Formula	Case	Method	Remark	Result	experimental value
L10 RhV	-	r2SCAN meta-GGA	the lattice has imaginary phonons at 295 K in one or more functionals	unit-cell parameter a 2.718 Å; lattice parameter c 3.628 Å	a = 2.749, c = 3.595 Å (diffraction)
h-BN-like bulk AlN (layers kept flat) with 6.25% of the cations replaced by Zn and 2.08% of the N atoms removed for charge compensation	stress-free, one quasi-random Al45Zn3N47 cell	r2SCAN meta-GGA	not checked against measurements	a lattice parameter 3.310 Å; lattice constant c 4.160 Å	-
Pca2₁ ZrO2 with La on 3.12% and Ta on 3.12% of the cation sites	stress-free, one quasi-random Zr30LaTaO64 cell	HSE06 hybrid DFT	not checked against measurements	a lattice parameter 5.283 Å; lattice parameter b 5.074 Å; lattice constant c 5.100 Å	-
wurtzite ZnO with Mg on 33.3% of the cation sites	(0001) film at +1% biaxial strain, one quasi-random Zn32Mg16O48 cell	r2SCAN+rVV10	not checked against measurements	a lattice parameter 3.271 Å; lattice constant c 5.098 Å	-
zincblende ZnO with 41.7% Mg cation substitution	stress-free, one quasi-random Zn28Mg20O48 cell	r2SCAN meta-GGA	not checked against measurements	a lattice parameter 4.554 Å	-
polar orthorhombic (Pca21) Hf0.5Zr0.5O2 with C on 12.5% of the cation sites	stress-free, one quasi-random Hf14Zr14C4O64 cell	HSE06 hybrid DFT	not checked against measurements	a lattice parameter 5.284 Å; lattice parameter b 5.046 Å; lattice constant c 5.093 Å	-
wurtzite BeO with Mg on 8.33% of the cation sites	stress-free, one quasi-random Be44Mg4O48 cell	DFT-LDA	not checked against measurements	a lattice parameter 2.718 Å; lattice constant c 4.377 Å	-
Mg and Hf co-doped wurtzite AlN (8.33% and 8.33% of cation sites, respectively)	(0001) film at 0% biaxial strain, one quasi-random Al40Mg4Hf4N48 cell	DFT-LDA	not checked against measurements	a lattice parameter 3.155 Å; lattice constant c 4.961 Å	-